* MgZn4CdSe6 (C2): PBE+D3 electron effective mass 0.11 electron masses
* NiAs-type SnCu (P63/mmc), +0.75% uniaxial strain along [0001]: GGA-PBEsol density of states within about 0.2 eV of the Fermi level 0.315 states/eV per atom, mean Fermi velocity 11.42 10⁵ m/s, uniaxial stress, positive in tension 1.322 GPa
* M'-yttrium tantalate (P2/c), ε_biax = +2% in the (010) plane: LDA theoretical band gap 3.87 eV; vs observed: YTaO4 (P2/c): optical gap = 5.1 eV (at an unstated temperature, from absorption and luminescence, on a powder)
* titanium vanadium silicide (TiVSi2) (Cmmm), under 4 GPa: LAK (remark: doubtful) mean Fermi velocity 3.922 10⁵ m/s